{"formula": "wurtzite zinc sulfide", "sg": "P6_3mc, No. 186", "xc": "r²SCAN", "a-axis lattice constant [Å]": 3.802, "lattice parameter c [Å]": 6.248, "mass density [g/cm^3]": 4.138, "⟨dNN⟩ [Å]": 2.333, "average distance from S to its 4 nearest neighbors [Å]": 2.333, "observed": "a = 3.82, c = 6.25 Å (wurtzite), density = 4.09 g/cm³ (wurtzite 2H, X-ray density)"}
{"formula": "Cs2PdTe2 (cesium palladium telluride)", "sg": "Immm, No. 71", "xc": "r²SCAN", "a-axis lattice constant [Å]": 4.096, "cell parameter along the b axis [Å]": 8.430, "lattice parameter c [Å]": 11.31, "mass density [g/cm^3]": 5.337, "⟨dNN⟩ [Å]": 3.145, "average distance from Cs to its 17 nearest neighbors [Å]": 4.286}
{"formula": "Pb2CdSnSe4", "sg": "P2/m", "xc": "r²SCAN", "a-axis lattice constant [Å]": 7.349, "cell parameter along the b axis [Å]": 4.250, "lattice parameter c [Å]": 7.393, "mass density [g/cm^3]": 7.332, "⟨dNN⟩ [Å]": 2.959, "conventional-cell β [degrees]": 109.5}
{"formula": "cubic CsO4Cl", "sg": "F-43m", "xc": "HSE06", "a-axis lattice constant [Å]": 7.994, "mass density [g/cm^3]": 3.021, "⟨dNN⟩ [Å]": 1.758, "observed": "a = 7.97 Å (cubic, high-temperature phase, above 220 C); CsO4Cl (orthorhombic, Pnma): density = 3.327 g/cm³ (277 K)"}
{"formula": "ScSbO4", "sg": "Cmmm", "case": "-3% biaxial strain in the (010) plane", "xc": "r²SCAN", "a-axis lattice constant [Å]": 6.413, "cell parameter along the b axis [Å]": 6.967, "lattice parameter c [Å]": 3.044, "mass density [g/cm^3]": 5.633, "⟨dNN⟩ [Å]": 1.953, "minimum first-shell distance around O [Å]": 1.900}
{"formula": "Al4PAs3", "sg": "Pm", "xc": "r²SCAN", "a-axis lattice constant [Å]": 6.524, "cell parameter along the b axis [Å]": 3.970, "lattice parameter c [Å]": 6.871, "mass density [g/cm^3]": 3.393, "⟨dNN⟩ [Å]": 2.415, "conventional-cell β [degrees]": 90.00}
{"formula": "Hf-Zr-Pd compound HfZr3Pd2", "sg": "P4mm, No. 99", "case": "at 4 GPa", "xc": "r²SCAN", "a-axis lattice constant [Å]": 3.294, "lattice parameter c [Å]": 10.65, "mass density [g/cm^3]": 9.551, "⟨dNN⟩ [Å]": 2.862, "minimum first-shell distance around Zr [Å]": 2.863, "distance from zirconium to the furthest atom in its first coordination sphere [Å]": 3.705}
{"formula": "A15 Ti3Pd", "xc": "r²SCAN", "a-axis lattice constant [Å]": 5.041, "mass density [g/cm^3]": 6.482, "⟨dNN⟩ [Å]": 2.595, "observed": "a = 5.055 Å (A15)"}
{"formula": "Cs4SiGeS6", "sg": "Cm, No. 8", "case": "at 8 GPa", "xc": "HSE06", "a-axis lattice constant [Å]": 12.24, "cell parameter along the b axis [Å]": 6.611, "lattice parameter c [Å]": 9.016, "mass density [g/cm^3]": 4.340, "⟨dNN⟩ [Å]": 2.468, "minimum first-shell distance around Ge [Å]": 2.126}
{"formula": "RbPbTlBr6 (rubidium lead thallium bromide)", "sg": "P312, No. 149", "xc": "r²SCAN", "a-axis lattice constant [Å]": 7.578, "lattice parameter c [Å]": 7.323, "mass density [g/cm^3]": 4.452, "⟨dNN⟩ [Å]": 2.884, "minimum first-shell distance around Tl [Å]": 2.780, "distance from thallium to the furthest atom in its first coordination sphere [Å]": 2.780}
{"formula": "molybdenum dinitride (MoN2)", "sg": "P6_3/mmc, No. 194", "case": "+2.4% uniaxial strain along [11-20]", "xc": "r²SCAN", "a-axis lattice constant [Å]": 2.917, "lattice parameter c [Å]": 7.700, "mass density [g/cm^3]": 7.145, "⟨dNN⟩ [Å]": 1.615, "minimum first-shell distance around N [Å]": 1.382, "distance from nitrogen to the furthest atom in its first coordination sphere [Å]": 1.382}
{"formula": "AlB2N3", "sg": "Cm", "case": "at 12 GPa", "xc": "r2SCAN+rVV10", "a-axis lattice constant [Å]": 5.527, "cell parameter along the b axis [Å]": 2.603, "lattice parameter c [Å]": 6.819, "mass density [g/cm^3]": 3.105, "⟨dNN⟩ [Å]": 1.519, "minimum first-shell distance around B [Å]": 1.459}
{"formula": "rock-salt GaN", "sg": "Fm-3m", "xc": "HSE06", "a-axis lattice constant [Å]": 4.209, "mass density [g/cm^3]": 7.458, "⟨dNN⟩ [Å]": 2.105, "minimum first-shell distance around N [Å]": 2.105, "distance from nitrogen to the furthest atom in its first coordination sphere [Å]": 2.105, "observed": "GaN (wurtzite, P63mc): density = 6.15 g/cm³ (300 K)"}
{"formula": "ZrHfS3Te", "sg": "P3m1, No. 156", "xc": "r2SCAN+rVV10", "a-axis lattice constant [Å]": 3.724, "lattice parameter c [Å]": 12.44, "mass density [g/cm^3]": 5.482, "⟨dNN⟩ [Å]": 2.610}
{"formula": "Rb2SiF2Cl4", "sg": "C2/m", "xc": "r²SCAN", "a-axis lattice constant [Å]": 11.53, "cell parameter along the b axis [Å]": 6.982, "lattice parameter c [Å]": 6.965, "mass density [g/cm^3]": 2.793, "⟨dNN⟩ [Å]": 2.241, "conventional-cell β [degrees]": 126.5}
{"formula": "AlGa3P2As2", "sg": "P3m1, No. 156", "case": "at 4 GPa", "xc": "r²SCAN", "a-axis lattice constant [Å]": 3.862, "lattice parameter c [Å]": 12.75, "mass density [g/cm^3]": 4.516, "⟨dNN⟩ [Å]": 2.361, "⟨d⟩ from the Al site to its 4 NNs [Å]": 2.371}
{"formula": "Ba2YZrO6 (barium yttrium zirconium oxide)", "sg": "C2/m, No. 12", "case": "+2.4% biaxial strain in the (001) plane", "xc": "r²SCAN", "a-axis lattice constant [Å]": 10.77, "cell parameter along the b axis [Å]": 6.215, "lattice parameter c [Å]": 6.079, "mass density [g/cm^3]": 5.595, "⟨dNN⟩ [Å]": 2.252, "minimum first-shell distance around Zr [Å]": 2.108}
{"formula": "xenotime-type lutetium phosphate", "case": "at 8 GPa", "xc": "r²SCAN", "a-axis lattice constant [Å]": 6.676, "lattice parameter c [Å]": 5.902, "mass density [g/cm^3]": 6.816, "⟨dNN⟩ [Å]": 1.643, "minimum first-shell distance around O [Å]": 1.530, "distance from oxygen to the furthest atom in its first coordination sphere [Å]": 1.530, "observed": "LuPO4 (I41/amd) at ambient pressure: a = 6.783, c = 5.947 Å (diffraction), density = 6.5 g/cm³ (single crystal, Ce-activated)"}
{"formula": "Tl2Ga2Se3Te", "sg": "R3m", "xc": "r2SCAN+D3(BJ)", "a-axis lattice constant [Å]": 4.020, "lattice parameter c [Å]": 49.83, "mass density [g/cm^3]": 6.520, "⟨dNN⟩ [Å]": 2.604, "minimum first-shell distance around Tl [Å]": 2.693, "distance from thallium to the furthest atom in its first coordination sphere [Å]": 2.829}
{"formula": "Sn2GeSTe2", "sg": "P3m1, No. 156", "case": "at 8 GPa", "xc": "r²SCAN", "a-axis lattice constant [Å]": 4.115, "lattice parameter c [Å]": 10.05, "mass density [g/cm^3]": 6.729, "⟨dNN⟩ [Å]": 2.830, "minimum first-shell distance around S [Å]": 2.722, "distance from sulfur to the furthest atom in its first coordination sphere [Å]": 2.787}
{"formula": "LiCaCl3", "sg": "R3c", "xc": "r²SCAN", "a-axis lattice constant [Å]": 6.669, "lattice parameter c [Å]": 18.19, "mass density [g/cm^3]": 2.180, "⟨dNN⟩ [Å]": 2.535, "average distance from Cl to its 4 nearest neighbors [Å]": 2.683}
{"formula": "CsPb2F5 (cesium lead fluoride)", "sg": "I4/mmm, No. 139", "xc": "r²SCAN", "a-axis lattice constant [Å]": 4.731, "lattice parameter c [Å]": 13.85, "mass density [g/cm^3]": 6.885, "⟨dNN⟩ [Å]": 2.450, "minimum first-shell distance around Pb [Å]": 2.319, "distance from lead to the furthest atom in its first coordination sphere [Å]": 2.398}
{"formula": "TaMoSi", "sg": "P-62m", "xc": "r²SCAN", "a-axis lattice constant [Å]": 6.913, "lattice parameter c [Å]": 3.313, "mass density [g/cm^3]": 11.08, "⟨dNN⟩ [Å]": 2.556}
{"formula": "BeCd3Te4 (beryllium cadmium telluride)", "sg": "P3m1, No. 156", "xc": "r²SCAN", "a-axis lattice constant [Å]": 4.459, "lattice parameter c [Å]": 14.90, "mass density [g/cm^3]": 5.545, "⟨dNN⟩ [Å]": 2.695}